Computed values

Calculations on CaTi2O4-type magnesium aluminum oxide (uniaxial strain ε = +0.75% along [100]) with r2SCAN yield a lattice constant a of 2.796 Å, a cell length b of 9.167 Å, a length of lattice vector c of 9.358 Å, a ρ of 3.939 g/cm3, a mean distance to the closest neighbouring atom of 1.902 Å and a shortest center-to-vertex distance in the O coordination polyhedron of 1.836 Å. In experiments on MgAl2O4 (Cmcm), a = 2.798, b = 9.253, c = 9.446 Å (single crystal, single-crystal X-ray diffraction, on the paper's own axes). In experiments on unstrained MgAl2O4 (Fd-3m), the density is 3.6 g/cm³.